Task: estimate the PBE+D2 result for orthorhombic Ge1 Ni1 Pd1 Si1 (space group Pmn21).
Answer: density of states within about 0.2 eV of the Fermi level 0.289 states/eV per atom

Task: estimate the r2SCAN meta-GGA result for neutral Va(O) in cuprite Cu2O (supercell of 24 atoms).
Answer: mean outward shift of the defect site's first shell of neighbours -0.330 Å and largest shift of a host atom 0.330 Å

Task: estimate the PET-MAD-S 1.6+D3(BJ) (machine-learned potential) result for YSc5N6 (space group P2/m).
Answer: volume 11.7 Å³ per atom

Q: What does SevenNet-l3i5 (machine-learned potential) give for cubic Cl4 Li2 Zn1 (space group Fd-3m)?
A: The volume is 20.4 Å³ per atom.
When it is measured, the volume is 19.77 Å³/atom (diffraction).